Simulation summary

Task: estimate the DD-RSH-CAM result for NaK₂OBr (space group P4/mmm).
Answer: computed band gap 4.26 eV

Q: What does hybrid DFT (HSE06) give for Bi₅Ti₂Se₁₂ (space group C2/m)?
A: The computed band gap is 0.00 eV.

Task: estimate the B3PW91 result for AlGa₂P₂As (space group I-4m2).
Answer: computed band gap 2.58 eV

Q: What does rSCAN give for Zn₃Cd₃S₂Te₄ (space group P3m1) ([1-100], [0001] shear strain component = +3.38%)?
A: The computed band gap is 0.43 eV.

Task: estimate the vdW-DF-C09 result for InGaAlN3 (space group P3m1) (-3% biaxial strain in the (11-20) plane, other dimensions held).
Answer: computed band gap 1.11 eV

Task: estimate the DFT (r2SCAN) result for ScZr4TaSi4 (space group P4/m).
Answer: computed band gap 0.00 eV

Task: estimate the WC result for TiZrSi (space group I4/mmm) (-1.2% equibiaxial strain in (001)).
Answer: computed band gap 0.00 eV

Task: estimate the hybrid DFT (HSE06) result for Zn₃MgCdS₂Te₃ (space group Cm).
Answer: computed band gap 2.20 eV

Task: estimate the DFT (LDA) result for layered perovskite MnRb₂F₄.
Answer: computed band gap 1.94 eV

Q: What does hybrid DFT (HSE06) give for Li3SbSe3S (space group Cm)?
A: The computed band gap is 2.61 eV.

Task: estimate the DSH result for CdZnMg₂Te₄ (space group I-4).
Answer: computed band gap 3.00 eV

Task: estimate the r2SCANh result for Zn₃CdO₄ (space group P-43m) (in the MgZn₃O₄ lattice).
Answer: computed band gap 1.67 eV
When Zn3CdO4 (alloy, P63mc) is measured, the band gap is 2.46 eV (film, near-band-edge luminescence).

Q: What does hybrid DFT (HSE06) give for SbGaAlAs₃ (space group C222₁)?
A: The computed band gap is 0.00 eV.

Q: What does hybrid DFT (HSE06) give for AlIn₅N₆ (space group Pmm2)?
A: The computed band gap is 0.93 eV.

Task: estimate the WC result for AlScN₂ (space group P-4m2) (pressurized to 6 GPa).
Answer: computed band gap 2.04 eV

Task: estimate the DD-PBE0 result for BeMgGe₂P₄ (space group I-4).
Answer: computed band gap 1.80 eV